monoclinic ordered Sc₀.₅In₀.₂₅Al₀.₂₅N (Cm, no. 8) by HSEsol -> calculated lowest direct band-gap energy E_dir 2.607 eV
Mo2CoPtAl8 (R3), -3% biaxial strain in the (10-10) plane by PET-OMat-S (machine-learned potential) -> V/N 14.4 Å³ per atom
tetragonal Au₂In₄Sn (I4mm, no. 107) by LDA -> density of states within about 0.2 eV of the Fermi energy 0.428 states/eV per atom
tetragonal calcium stannate (CaSnO₃) (P4/mbm, no. 127), with the lattice vectors of CaZrO₃ by r²SCAN -> harmonic average of the effective mass of holes over crystal directions 1.069 m0, median photon energy hν for optical transitions 8.593 eV
tetragonal Ba₂CoZnN (P4/mmm, no. 123) by PBEsol -> C33 239.4 GPa, C44 22.93 GPa, Poisson's ratio (Hill) 0.288, aggregate compressional wave velocity VP 4.067 km s⁻¹, isotropic aggregate VS 2.217 km s⁻¹, θD from elastic constants 260.1 K
triclinic C₁₀H₈N₂S (P-1, no. 2), under 3 GPa pressure by r2SCAN+D3(BJ) -> V/N 8.7 Å³ per atom [observed: C10H8N2S (P-1) at ambient pressure: volume = 10.49 Å³/atom (120 K, diffraction)]
tetragonal Mg₃Cd₂ZnTe₆ (P-4m2, no. 115) by HSE06 -> V/N 33.4 Å³ per atom
rhombohedral SrFeBi₂O₆ (R3, no. 146) by PET-OMat-S (machine-learned potential) -> GH 38.51 GPa, Hill Young's modulus EH 103.1 GPa, C11 175.1 GPa, C12 111.1 GPa, C13 72.41 GPa, C33 127.0 GPa